First-principles data

Zr2AuC (space group R-3m) was studied in DFT-r2SCAN, where its ρ_calc equals 9.504 g/cm³, its ⟨d_NN⟩ equals 2.480 Å, its unit-cell parameter a equals 3.352 Å, its cell length c equals 21.09 Å and its mean Zr-site bond distance (CN = 3) equals 2.322 Å. Sr6Te5Se (space group C2/m, monoclinic) was studied in r²SCAN+D3(BJ)-ATM (remark: doubtful), where its conduction-band effective mass equals 0.36 m0. Experimentally, unstrained YC2 (CaC2 type, I4/mmm) has a = 3.664, c = 6.169 Å (297 K, neutron diffraction). Experimentally, unstrained YC2 (tetragonal, I4/mmm) has a density of 4.53 g/cm³ (theoretical). Within DFT-r2SCAN, tetragonal YC2 (space group I4/mmm, tetragonal) (+1% [110] uniaxial strain) is found to have a unit-cell parameter a of 3.691 Å, a cell length c of 6.181 Å, a ρ_calc of 4.454 g/cm³, a ⟨d_NN⟩ of 1.677 Å, a minimum first-shell coordination distance d_min of Y of 2.444 Å and a longest Y bond length in the first coordination shell of 2.704 Å. Within DFT-r2SCAN, CdZn5S3Te3 (space group P3m1) is found to have a mean atomic volume of 24.9 Å³ per atom. Within DFT-PBEsol, Sc3Ru2Pt (space group P4/mmm, tetragonal) is found to have a near-Fermi-level density of states (DOS, window half-width ≈ 0.2 eV) of 0.405 states/eV per atom, a modulus of rigidity (Hill average) of 66.47 GPa, a Young's modulus E in the Hill approximation of 174.9 GPa, a second-order elastic constant C11 of 263.5 GPa, a second-order elastic constant C12 of 104.4 GPa and a second-order elastic constant C13 of 103.0 GPa. Ba3As2P (space group P-62m, hexagonal) was studied in DFT-PBEsol, where its lowest optical phonon frequency at Γ (imaginary shown as negative) equals 66.51 cm^-1, its orientation-averaged phonon thermal conductivity at 300 K equals 1.976 W/(m·K), its lattice thermal conductivity perpendicular to the c axis at 300 K equals 2.006 W/(m·K), its lattice contribution to the c-axis thermal conductivity at 300 K equals 1.915 W/(m·K) and its orientation-averaged phonon thermal conductivity at 300 K for isotopically pure material equals 1.980 W/(m·K). Ba2SrPbSe4 (space group P2/m) was studied in PET-OMat-S (machine-learned potential) (remark: without LO-TO splitting), where its highest Γ-point phonon frequency equals 137 cm^-1. CaHOF (space group R3m) (+1.6% biaxial strain in the (0001) plane) was studied in DFT-PBEsol, where its mean atomic volume equals 13.6 Å³ per atom. Measurements on unstrained PdCoO2 (delafossite, R-3m) find a highest zone-centre phonon of 730 cm⁻¹ (single crystal). Within DFT-HSE06, delafossite PdCoO2 (space group R-3m, rhombohedral) (+1.2% equibiaxial strain in (0001)) (remark: without LO-TO splitting) is found to have a highest Γ-point phonon frequency of 747 cm^-1. In the lab, PuCl3 (P63/m) shows a volume of 24.99 Å³/atom (diffraction). Within DFT-PBEsol, PuCl3 (space group P63/m, hexagonal) is found to have a mean atomic volume of 23.9 Å³ per atom. Hg3STe2 (space group Cmc21) was studied in optPBE-vdW, where its largest normal-mode wavenumber at the simulation cell's Brillouin-zone center equals 229.4 cm^-1. InSiTe3 (space group P-31m) was studied in rVV10, where its ΔH_f equals -0.18 eV/atom. MgTl2O2 (space group R-3m) was studied in HSE06+D3(BJ), where its calculated bandgap equals 1.20 eV. B7P2Bi3Sb2 (space group R3m, rhombohedral) was studied in DFT-PBEsol, where its second-order elastic constant C44 equals 72.20 GPa, its isotropic Poisson ratio (VRH) equals 0.199, its longitudinal wave speed c_L in a polycrystal equals 5.429 km/s, its polycrystalline shear wave velocity equals 3.327 km/s and its Debye temperature (elastic) equals 425.6 K. CaNi2Si (space group P63/mmc, hexagonal) was studied in DFT-r2SCAN, where its basal-plane resistivity due to electron-phonon scattering at 300 K equals 8.395 μΩ-cm, its phonon resistivity ρ_ph parallel to c at T = 300 K equals 48.81 μΩ-cm, its electron-phonon coupling parameter equals 0.336 and its electron mean free path (EMFP) at 300 K equals 9.187 nm. Within DFT (LDA), VNi6Bi (space group P4/mmm, tetragonal) (-1% equibiaxial strain in (001)) is found to have a calculated bandgap of 0.00 eV. Hg2SSe (space group I-42d, tetragonal) was studied in DFT (LDA), where its lowest optical phonon frequency at Γ (imaginary shown as negative) equals 21.91 cm^-1. Sn6STe5 (space group P-3m1, trigonal) (-1.5% equibiaxial strain in (10-10)) was studied in PET-OMat-S (machine-learned potential), where its strain energy equals 2.202 meV/atom and its direction-averaged in-plane stress σ_ip (positive for tension) equals -0.783 GPa. Within DFT-HSE06, BeZnSnPbP4 (space group I-4, tetragonal) (fixed BeZnSnPbAs4 cell) is found to have a calculated bandgap of 0.77 eV. KAcSn2Se4 (space group I4/mmm, tetragonal) was studied in DFT-HSE06, where its ρ_calc equals 5.637 g/cm³, its ⟨d_NN⟩ equals 3.089 Å, its unit-cell parameter a equals 6.216 Å, its cell length c equals 12.50 Å and its average distance from Sn to its 6 nearest neighbors equals 3.114 Å. Zr2TaSiC4 (space group P3m1, trigonal) was studied in DFT-PBEsol, where its bulk elastic modulus equals 170 GPa. RbCsAg2Te2 (space group C2/m, monoclinic) was studied in DFT-PBEsol, where its largest normal-mode wavenumber at the simulation cell's Brillouin-zone center equals 150.9 cm^-1. Within TM, NaScRuH6 (space group F-43m) is found to have a mean atomic volume of 8.3 Å³ per atom. Within DFT-PBEsol, BaPbF6 (space group R-3m, rhombohedral) (fixed BaMoF6 cell) (remark: without LO-TO splitting) is found to have a highest Γ-point phonon frequency of 544 cm^-1. HfTiMnRh (space group P4mm, tetragonal) was studied in DFT (LDA), where its mean atomic volume equals 14.3 Å³ per atom. Within HSE06+D3(BJ), In4Se3S (space group R3m, rhombohedral) is found to have a calculated bandgap of 1.25 eV. Within DFT-r2SCAN, SrCuGa (space group P63/mmc) is found to have a near-Fermi-level density of states (DOS, window half-width ≈ 0.2 eV) of 0.789 states/eV per atom, an unscreened plasma energy averaged over polarisation directions of 5.650 eV, a basal-plane Drude plasma energy ħω_p of 6.034 eV, a Drude ħω_p (c-axis component) of 4.790 eV, a ρ × λ (directional average) of 10.22 10⁻¹⁶ Ω m² and an ab-plane ρ × λ of 9.496 10⁻¹⁶ Ω m². HfZrSn2O8 (space group Immm) was studied in DFT (LDA), where its m_h* (harmonic average over directions) equals 1.659 m0. V2Fe3Al (space group P4/mmm, tetragonal) was studied in AM05 (remark: doubtful: it includes the strain energy of another functional's geometry), where its ΔH_f equals -0.33 eV/atom. Within PET-OMat-S (machine-learned potential), Zn2LaInSi (space group I4mm, tetragonal) (remark: without LO-TO splitting) is found to have a highest Γ-point phonon frequency of 281 cm^-1. SrCa3Cd2O6 (space group C2, monoclinic) was studied in DFT-r2SCAN, where its ΔH_f equals -2.52 eV/atom. Within DFT-PBEsol, Cd4SSeTe2 (space group P3m1, trigonal) (remark: without LO-TO splitting) is found to have a highest Γ-point phonon frequency of 266 cm^-1.